r2SCAN run on rock-salt KBr in Fm-3m finished: calculated smallest direct gap = 5.080 eV; vs experimental value: band gap 7.3 eV (threshold of recombination-luminescence excitation)
LDA run on antifluorite K₂Se in Fm3̄m, No. 225 finished: calculated smallest direct gap = 2.327 eV
GW (G0W0 from PBE) run on Ga₂AlP₃ in P3m1, No. 156, cell parameters taken from Ga₂AlAs₃ finished: calculated smallest direct gap = 1.851 eV
PBE0 run on GaBAs₂ in R3m, No. 160, -2.25% (0001) biaxial strain finished: calculated smallest direct gap = 2.005 eV
r2SCAN run on sphalerite ZnTe, +1.6% (001) biaxial strain finished: calculated smallest direct gap = 1.633 eV; vs experimental value: unstrained ZnTe (cubic, F-43m): band gap 2.26 eV (300 K)
HSEsol run on fluorite CdF2 in Fm-3m finished: calculated smallest direct gap = 5.597 eV; vs experimental value: smallest direct gap 8.7 eV
TPSS run on ScGaN2 in P3m1, at 15 GPa finished: calculated smallest direct gap = 2.231 eV
SCAN run on rock-salt LiF, -0.5% (111) biaxial strain finished: calculated smallest direct gap = 10.16 eV; vs experimental value: unstrained LiF (Fm-3m): band gap 13.6 eV (direct)
HSE06 run on half-Heusler TiPtGe in F-43m, at 6 GPa finished: calculated smallest direct gap = 2.721 eV
HSE03 run on ReO3-type ScF₃ finished: calculated smallest direct gap = 8.938 eV
LDA run on Sr₂Si in Pnma, No. 62 finished: calculated smallest direct gap = 0.217 eV
B3PW91 run on GaBPSb in P3m1, No. 156, +2% (0001) biaxial strain finished: calculated smallest direct gap = 1.693 eV
HSE06@PBE run on SrBi₂O₆ in P3̄1m, No. 162, cell parameters taken from SrSb₂O₆ finished: calculated smallest direct gap = 3.636 eV
PBE run on perovskite KZnF₃ in Pm3̄m, No. 221 finished: calculated smallest direct gap = 5.241 eV
optB88-vdW run on half-Heusler ScPdSb, at 1.5 GPa finished: calculated smallest direct gap = 1.148 eV
PBE+D3 run on BeTe in F4̄3m, No. 216 finished: calculated smallest direct gap = 3.812 eV; vs experimental value: smallest direct gap 4.1 eV (298 K)